Calculated properties

As measured, AlN (F-43m) has a smallest direct gap of 5.93 eV (film, spectroscopic ellipsometry). According to DFT-LDA, AlN in Fm-3m (+1.2% biaxial strain in the (001) plane) has a calculated minimum direct band gap of 5.585 eV.